First-principles data

rock-salt LaAs in Fm-3m
functional: PBE
cell volume per atom: 29.7 Å3/atom
expt.: volume = 28.72 Å³/atom (diffraction)

B1 zirconium carbide
functional: CHGNet 0.3.0 (machine-learned potential)
cell volume per atom: 13.1 Å3/atom
expt.: volume = 12.98 Å³/atom (298 K, diffraction)